Q: What does MACE-MPA-0 (machine-learned potential) give for YLuAl2O6 in P-3m1 (+1% biaxial strain in the (0001) plane)?
A: The average volume per atom is 11.8 Å³/atom.

Q: What does TPSS give for antiperovskite MgCo₃C?
A: The net magnetization is 0.22 μB/atom.

Task: estimate the DFT-PBE result for CoNi₂Cu in C2/m (-1% biaxial strain in the (001) plane).
Answer: average DOS within approximately ±0.2 eV of the Fermi level 1.018 states/eV per atom, mean magnitude of the group velocity on the Fermi surface 2.690 10⁵ m/s, spin polarisation of the electronic states near the Fermi level -66.54 % and maximum local spin moment 1.699 Bohr magnetons

Q: What does LDA (VWN) give for Co₂Ni₅ in Immm?
A: The net magnetization is 0.89 μB/atom.

Q: What does DFT-PBEsol give for PbSiGe2 in P3m1 (on the lattice of SnSiGe2)?
A: The mean nearest-neighbour distance is 2.455 Å and the mean distance d_avg of the 4 nearest atoms from the Pb site is 2.611 Å.

Q: What does DFT (r2SCAN) give for CdZnS2 in P3m1?
A: The directionally averaged hole effective mass (harmonic mean) is 0.572 m_e.

Q: What does DFT-PBEsol give for Nb₂CrN₃ in Immm (at 3 GPa)?
A: The average volume per atom is 9.8 Å³/atom.

Q: What does TPSS give for ordered Ta₀.₅Nb₀.₅P in P6̄m2 (+2.25% biaxial strain in the (0001) plane)?
A: The mean magnitude of the group velocity on the Fermi surface is 3.764 10⁵ m/s.

Task: estimate the DFT (r2SCAN) result for SnGeS2 in Pmc21.
Answer: directionally averaged hole effective mass (harmonic mean) 0.590 m_e

Task: estimate the DFT-PBE result for zinc-blende GaSb in F-43m (remark: doubtful).
Answer: empirical Vickers hardness estimate 4.158 GPa, longitudinal sound speed in the polycrystalline material 3.925 km s⁻¹, transverse acoustic velocity vT in polycrystalline form 2.282 km s⁻¹ and Debye temperature (elastic) 242.4 K
When it is measured, the Knoop hardness is 4.48 GPa (sphalerite, varies by 0.27 GPa with indenter orientation), the longitudinal speed of sound is 4.3 km/s, the transverse speed of sound is 2.52 km/s and the Debye temperature is 266 K.

Task: estimate the PET-MAD-S 1.6 (machine-learned potential) result for Cs₂NaAlCl₆ in Fm3̄m.
Answer: bulk modulus B0 23 GPa

Q: What does MEAM (force field) give for MnFeNi2 in Imm2?
A: The average volume per atom is 11.6 Å³/atom.

Task: estimate the B3LYP result for HfO₂ in P4₂/nmc.
Answer: computed min. direct gap 6.742 eV
Experiment gives HfO2 (monoclinic, P21/c) a smallest direct gap of 5.61 eV (powder, 300 K, diffuse reflectance).

Q: What does DFT-PBEsol give for Cs₂SeBr₆ in Fm3̄m?
A: The computed min. direct gap is 2.041 eV.

Q: What does DFT (r2SCAN) give for NaCl-type InSe?
A: The average DOS within approximately ±0.2 eV of the Fermi level is 0.484 states/eV per atom and the mean magnitude of the group velocity on the Fermi surface is 8.415 10⁵ m/s.

Q: What does HSE06@PBE give for trigonal Cs₃Sb₂Cl₉ in P3̄m1?
A: The computed min. direct gap is 3.203 eV.
As measured, Cs3Sb2Cl9 (orthorhombic beta phase, Pnma) has an optical gap of 2.86 eV (UV-vis absorption).

Task: estimate the DFT (r2SCAN) result for NaAgSe in P4/nmm (+0.75% biaxial strain in the (001) plane).
Answer: computed min. direct gap 0.535 eV

Task: estimate the DFT-PBE result for Fe₂Co₂PtNi in P4mm (+1.2% biaxial strain in the (001) plane).
Answer: computed band gap 0.00 eV

Q: What does DFT (LDA) give for GaAlB2N4 in P3m1?
A: The average DOS within approximately ±0.2 eV of the Fermi level is 0.343 states/eV per atom.

Q: What does DFT-PBE give for ordered Hf₀.₅Ti₀.₅Si in P2₁/m (+3% biaxial strain in the (100) plane)?
A: The average volume per atom is 16.9 Å³/atom.

Task: estimate the WC result for GaAlBSb₃ in C222₁.
Answer: computed min. direct gap 0.459 eV

Task: estimate the vdW-DF-cx result for KAlNCl in R3m.
Answer: average volume per atom 25.9 Å³/atom

Q: What does DFT (r2SCAN) give for Mg₂PCl in P6̄m2?
A: The average volume per atom is 22.5 Å³/atom.

Task: estimate the PET-MAD-S 1.6+D3(BJ) (machine-learned potential) result for cubic CaF₂ (-0.5% biaxial strain in the (001) plane).
Answer: average volume per atom 13.3 Å³/atom
Measurements on unstrained CaF2 (Fm-3m) find a volume of 13.50 Å³/atom (100 K, diffraction).

Q: What does GFN1-xTB (tight binding) give for ZrSi₅N₈ in R3̄m?
A: The Debye temperature (elastic) is 915.6 K.

Task: estimate the DFT-PBE result for ordered CdSe₀.₅Te₀.₅ in R3̄m.
Answer: mass density 6.841 g cm⁻³, mean nearest-neighbour distance 2.936 Å, a 4.172 Å, c 20.84 Å and mean distance d_avg of the 6 nearest atoms from the Cd site 2.971 Å

Q: What does rev-vdW-DF2 give for ordered SnTiS₀.₅Se₃.₅ in P3m1?
A: The average volume per atom is 23.8 Å³/atom.

Q: What does DFT (LDA) give for InVTe₃ in P3m1?
A: The average DOS within approximately ±0.2 eV of the Fermi level is 0.692 states/eV per atom, the spin polarisation of the electronic states near the Fermi level is 92.97 % and the maximum local spin moment is 1.940 Bohr magnetons.

Q: What does DFT-PBE give for TaZrCN in P3m1 (-1.2% uniaxial strain along [1-100])?
A: The computed band gap is 0.00 eV.

Task: estimate the WC result for ZrNbGe2 in Immm.
Answer: computed band gap 0.00 eV

Task: estimate the r2SCAN+rVV10 result for a 2D sheet of NbMoS₃Se.
Answer: average DOS within approximately ±0.2 eV of the Fermi level 0.417 states/eV per atom

Task: estimate the LAK result for ZrNbSi₄ in C2/m (remark: doubtful: it includes the strain energy of another functional's geometry).
Answer: E_f -0.40 eV atom⁻¹